Computed values

Crystal & Space group & Case & Theory & Volume [Å³ per atom] & lab value \\
\hline
Al6 Ge2 Ru1 & P$\bar{6}$2m & - & optB86b-vdW & 16.8 & - \\
B1 Co1 & Pnma & +1.5% biaxial strain in the (010) plane & TM & 7.7 & unstrained B1 Co1 (Pnma): volume = 7.86 Å³/atom (diffraction) \\
Ca1 In1 La2 S1 & P4/mmm & - & DFT-PBEsol & 31.2 & - \\
W2RuNi & Pmm2 & +1% uniaxial strain along [001] & DFT (r2SCAN) & 14.0 & - \\
MoP & P-6m2 & - & DFT (r2SCAN) & 14.4 & volume = 14.35 Å³/atom (diffraction) \\
Al1 Ga2 Sb3 & Cm & - & DFT-PBEsol & 28.8 & - \\
CaZn4O5 & C2/m & - & DFT-PBEsol & 10.4 & - \\
Al1 Li2 Zn3 & R$\bar{3}$m & - & DFT (r2SCAN) & 15.8 & - \\
Au2 Sr1 Zn2 Zr1 & P$\bar{3}$m1 & - & PET-OMAD-S (machine-learned potential) & 20.9 & - \\
Cd1 Cs1 Na1 S4 Sn1 & I$\bar{4}$ & - & hybrid DFT (HSE06) & 29.3 & - \\
alpha-cristobalite SiO$_{2}$ & P4$_{1}$2$_{1}$2 & -1% biaxial strain in the (110) plane & hybrid DFT (HSE06) & 14.8 & unstrained SiO2 (P41212): volume = 14.27 Å³/atom (296 K, diffraction) \\
In1 Pt1 Ti1 & P6$_{3}$/mmc & - & TM & 17.1 & - \\
Au8 Sn1 & I4/mmm & - & hybrid DFT (HSE06) & 18.1 & - \\
MgCd2Ir9 & Imm2 & - & DFT-PBEsol & 14.7 & - \\
Ga1 In1 Te1 & P3m1 & -1% uniaxial strain along [0001] & r2SCAN+SOC & 27.4 & - \\
Cu1 Pt5 & Amm2 & - & PET-OMat-S (machine-learned potential) & 15.2 & - \\